Calculated properties

1. CdZn4O2Te3 (R3m): SevenNet-l3i5 (machine-learned potential) volume 23.2 Å³ per atom
2. SnO2 (C2/m): r2SCAN volume 14.0 Å³ per atom [expt.: SnO2 (P42/mnm): volume 11.92 Å³/atom (diffraction)]